DFT results

| formula | symmetry | system | lab value | theory | remark | result |
|---|---|---|---|---|---|---|
| TeSe2 | R-3m | two-dimensional structure, 2L | - | rSCAN | - | calculated lowest direct bandgap 0.975 eV |
| Sr2CaPbSe4 | P2/m | neutral Pb on the Ca site (Pb_Ca), cell size N_atoms = 32 | - | GGA-PBEsol | - | calculated maximum gap around the Fermi energy 2.048 eV; calculated energy of the lowest unoccupied state relative to the highest occupied state 2.048 eV |
| ZrTa5Ru6 | P2/m | - | - | r²SCAN | - | formation energy per atom -0.42 eV/atom |
| Ga7AlN6P2 | Pm | neutral Al on the Ga site (Al_Ga) (site 5 of 5), cell size N_atoms = 32 | - | r²SCAN | - | mean radial displacement of the defect's first coordination shell (positive outward) -0.045 angstrom; greatest distance moved by any host atom 0.051 angstrom |
| Ta2S3 | P6322 | Hf substituting for Ta (site 1 of 3), 1 in 24 | - | r²SCAN+SOC | - | N(E) within ~0.4 eV of E_F 0.437 states/eV per atom |
| Zn2AlNO2 (100) | Cmc21 | 9.5 Å thin film | - | TM | - | EA 3.60 eV |
| Sc5Co2Ag | Fmmm | Cd-on-Ag substitution (Cd_Ag), substitution level 1/4 | - | SevenNet-0 (machine-learned potential) | - | substitution energy E_sub 0.13 eV |
| CsKNa2Te2 (10-10) | P-3m1 | 9.3 Å thin film | - | HSE | - | mean distance to the closest neighbouring atom 3.161 angstrom; film thickness t from the outermost nuclear positions 7.840 angstrom; minimum nearest-neighbour distance 2.888 angstrom |
| BaPb2PdO4 | I4/mmm | - | - | HSE | doubtful: it includes the strain energy of another functional's geometry | formation energy per atom -1.12 eV/atom |
| Z-phase TaCrN | - | - | - | r²SCAN | - | volume 11.0 Å3/atom |
| InAl3As2Sb2 | Cmm2 | - | - | SevenNet-l3i5 (machine-learned potential) | - | bulk modulus 55 GPa |
| BaTiAs2O8 | C2/m | - | - | r²SCAN | - | lattice parameter along the a axis 8.373 angstrom; lattice parameter b 5.444 angstrom; lattice parameter c 7.820 angstrom |
| GaAl6BN8 | F-43m | neutral B on the N site (B_N) (next to 1 B), cell size N_atoms = 32 | - | DD-r²SCANH | doubtful: the moment doesn't fit the electron count, so bands are partly filled on this k-mesh | calculated maximum gap around the Fermi energy 0.496 eV; calculated energy of the lowest unoccupied state relative to the highest occupied state 0.000 eV; total magnetization of the cell 1 Bohr magnetons; max. atomic spin moment m_s 0.321 Bohr magnetons |
| ordered Zr0.4Ti0.6N | Immm | neutral Ti on the Zr site (Ti_Zr), relative to the pure elements, supercell of 50 atoms | - | r²SCAN+SOC | doubtful: it includes the strain energy of another functional's geometry | defect formation energy -0.12 eV |
| ZrCoGe | Pnma | (100) surface, 13.0 Å film | - | r²SCAN | - | surface energy per unit area 2.19 J/m2 |
| Mg3ZnAg2F10 | Cm | - | - | r²SCAN | - | E_mix (ref. Mg2AgF5 and Zn2AgF5, both Cmcm) 0.138 meV atom⁻¹ |
| Nb5Mo4 (100) | I4/mmm | 14.4 Å thin film | - | r²SCAN | - | N(E) within ~0.2 eV of E_F 0.820 states/eV per atom |
| Hf3Zn2In | - | slab model of the (101) surface, film thickness ca. 12 Å, Miller indices {301} in the underlying tetragonal lattice, Al substitution at the outermost Zn positions | - | HSE | - | N(E) within ~0.2 eV of E_F 0.642 states/eV per atom |
| SnSSe | P63mc | - | SnSSe (alloy, P-3m1): band gap = 1.59 eV (nanostructure, diffuse reflectance) | r²SCAN+D3(BJ) | - | calculated maximum gap around the Fermi energy 1.077 eV; calculated energy of the lowest unoccupied state relative to the highest occupied state 1.077 eV |
| BaLaCo2O5 | P4/mmm | - | - | BEEF-vdW | - | net magnetization 0.61 μB/atom |
| InSnI3 | R-3 | (11-20) surface, 8.0 Å film | - | HSE | - | mean distance to the closest neighbouring atom 3.017 angstrom; film thickness t from the outermost nuclear positions 6.867 angstrom; minimum nearest-neighbour distance 2.917 angstrom |
| Ni3B | P1 | Co-on-Ni substitution (Co_Ni) (next to 3 B and 10 Ni), substitution level 1/24 | - | r²SCAN | doubtful: the cells may differ in a second way, such as a distortion that only some of them made, so their differences needn't come from the stated change | N(E) within ~0.4 eV of E_F 0.763 states/eV per atom; spin polarisation of the electronic states near the Fermi level -8.42 %; total magnetization of the cell 2.287 Bohr magnetons; max. atomic spin moment m_s 1.644 Bohr magnetons |
| Hg3SSe2 (100) | Cmc21 | 6.4 Å thin film | - | HSE | - | calculated energy gap 1.92 eV |
| SnPtO4 | I41md | (110) surface, 11.6 Å film | - | r²SCAN | - | EA 6.42 eV |